Simulation summary

According to r2SCAN+rVV10, GePb3C6 (space group R3m) has a N(E) within ~0.2 eV of E_F of 0.181 states/eV per atom.

According to GGA-PBE, PtNi (space group R-3m) has a N(E) within ~0.2 eV of E_F of 1.480 states/eV per atom, a mean magnitude of the group velocity on the Fermi surface of 3.245 10⁵ m/s, a DOS spin polarization near E_F of -66.68 % and a maximum spin magnetic moment on a single atom of 0.794 Bohr magnetons. In the lab, Ni0.5Pt0.5 (alloy, Fm-3m) shows an ordered moment of 0.28 μB (for Ni, magnetic diffuse neutron scattering).

At the GGA-PBEsol level, Nb2AlNaO6 (space group P4/mmm) shows a N(E) within ~0.2 eV of E_F of 0.192 states/eV per atom.

At the r²SCAN level, MoTiCN (space group P3m1) (uniaxial [1-100] strain of -0.5%) shows a N(E) within ~0.2 eV of E_F of 0.342 states/eV per atom.